PBEsol run on KSmPdO3 (C2/m, no. 12) finished: calculated electronic band gap = 0.00 eV
PBEsol run on Ca4Sb2N, (100) slab, ~10 Å thick, indexed on the ordered crystal's axes finished: calculated electronic band gap = 0.00 eV
OFR2 run on RhZn7 (Fm-3m, no. 225), Pt_Rh, 1 out of 4 finished: density of states N(E) averaged over approximately EF ± 0.4 eV = 0.300 states/eV per atom
r2SCAN+D3(BJ)-ATM run on Ga2Al3N5 (R3m, no. 160), v_N[0] (site 5 of 5), periodic cell with 40 atoms (remark: doubtful: the moment doesn't fit the electron count, so bands are partly filled on this k-mesh) finished: calculated largest gap near EF = 2.484 eV, calculated highest occupied to lowest unoccupied eigenvalue gap = 0.000 eV; vs expt.: Al0.6Ga0.4N (alloy, wurtzite, P63mc): band gap = 4.72 eV (film, 295 K, optical transmission)
LDA run on TaRuO4 (I4_1md, no. 109) (remark: doubtful: it includes the strain energy of another functional's geometry) finished: formation enthalpy = -2.44 eV per atom
LDA run on Nb5Mo(110) (P4/mmm, no. 123), 9.2 Å thick finished: E_vac − EF = 4.71 eV
PBEsol run on Ti2MoCu (P4/mmm, no. 123) (remark: without LO-TO splitting) finished: highest-frequency Γ mode without LO–TO splitting = 299 cm⁻¹
r2SCAN+rVV10 run on CoVO4 (C2/m, no. 12) (remark: doubtful: it includes the strain energy of another functional's geometry) finished: formation enthalpy = -2.04 eV per atom
r2SCAN run on Ga2Al4P3As3 (P3m1, no. 156), Zn_Ga (site 1 of 2), 1 out of 8 finished: unit-cell parameter a = 3.922 Å, c-axis length = 19.46 Å, average bond length at the dopant site (4 nearest neighbors) = 2.400 Å, volumetric strain based on volume per atom = -0.108 %
HISS run on Sc4PdIn3 (P4/mmm, no. 123) finished: compression modulus = 81 GPa
HSE06+D3 run on CdBr2 (P6_3mc, no. 186), nanosheet, 4-layer slab finished: calculated electronic band gap = 4.19 eV; vs expt.: bulk CdBr2 (R-3m): band gap = 4.5 eV
PBEsol run on Mn3GaVSe8 (R3m, no. 160) (remark: doubtful) finished: density of states N(E) averaged over approximately EF ± 0.4 eV = 0.483 states/eV per atom, spin polarisation of the electronic states near the Fermi level = -23.21 %, highest spin magnetic moment among all atomic sites = 2.280 μB
HSE06 run on CoPdSi(100) (P4/nmm, no. 129), 3.5 Å thick finished: E_vac − EF = 4.57 eV
HSE06 run on ZrS2Br2, nanosheet finished: unit-cell parameter a = 6.831 Å, unit cell dimension b = 12.09 Å, thickness t measured between outermost atomic centres = 3.947 Å
r2SCAN run on HgZnTe2 (P1, no. 1), Bi_Zn (site 1 of 3), 1 out of 6 finished: average bond length at the dopant site (4 nearest neighbors) = 3.056 Å, volumetric strain based on volume per atom = 2.146 %
r2SCAN run on AuAgS4 (P2/c, no. 13) finished: unit-cell parameter a = 8.049 Å, unit cell dimension b = 4.243 Å, c-axis length = 8.654 Å
vdW-DF2 run on PbCdZn2Se4(100) (I-4, no. 82), 15.3 Å thick (remark: doubtful: it includes the strain energy of another functional's geometry) finished: surface energy σ = 0.38 J/m²
r2SCAN run on W6Mo (Fmmm) finished: volume = 15.9 A^3/atom
PET-MAD-S 1.6 (machine-learned potential) run on V6W5Mo (Immm, no. 71) (remark: without LO-TO splitting) finished: highest-frequency Γ mode without LO–TO splitting = 284 cm⁻¹
r2SCAN+SOC run on CaFePN (P4/nmm) finished: density of states N(E) averaged over approximately EF ± 0.4 eV = 0.343 states/eV per atom
PBEsol run on SrNi2Sb2 (P4/nmm, no. 129) finished: density of states N(E) averaged over approximately EF ± 0.4 eV = 0.582 states/eV per atom
GW (G0W0@r2SCAN) run on In4P3Sb (P1, no. 1) finished: calculated largest gap near EF = 0.331 eV, calculated highest occupied to lowest unoccupied eigenvalue gap = 0.331 eV
HSE06 run on MgCd7Se3Te5 (Cm) finished: calculated largest gap near EF = 1.515 eV, calculated highest occupied to lowest unoccupied eigenvalue gap = 1.515 eV
LDA run on Sr2Ti2Bi2OF2(100) (I4/mmm, no. 139), 4.1 Å thick (remark: doubtful: the gap is so narrow that the bands may be crossed or inverted) finished: calculated electronic band gap = 0.02 eV
HSE06 run on HfAu5(100) (C2/m, no. 12), 13.2 Å thick finished: density of states N(E) averaged over approximately EF ± 0.2 eV = 0.363 states/eV per atom
PBEsol run on CdSbSe2I (C2/m), (110) surface, 7.9 Å film finished: calculated electronic band gap = 1.57 eV
SevenNet-l3i5 (machine-learned potential) run on Ca2LaAlN (P4/mmm, no. 123), La_Ca[0], 30-atom supercell, referenced to the pure elements finished: ΔEf = -0.40 eV
r2SCAN+SOC run on Ba2Sr3In5Sn (P-6m2), neutral Sr vacancy (5-fold site), 33-atom cell, from the pure elements (remark: doubtful: it includes the strain energy of another functional's geometry) finished: ΔEf = 2.09 eV
PBEsol+D3(BJ)+SOC run on AuSnAs (C2, no. 5) (remark: doubtful: it includes the strain energy of another functional's geometry) finished: formation enthalpy = -0.01 eV per atom
LDA run on HfNbAg(100) (P4/nmm, no. 129), 8.5 Å thick finished: density of states N(E) averaged over approximately EF ± 0.2 eV = 0.867 states/eV per atom
WC run on Sr2ZnAsSb (Cmc2_1, no. 36) finished: direction-averaged hole mass mh (harmonic mean) = 0.169 m_0
HSE06+D3(BJ) run on Hf3PtSe8 (P-3m1, no. 164), v_Se[0] (site 4 of 4), 36-atom supercell, referenced to the pure elements (remark: doubtful: it includes the strain energy of another functional's geometry) finished: ΔEf = 4.42 eV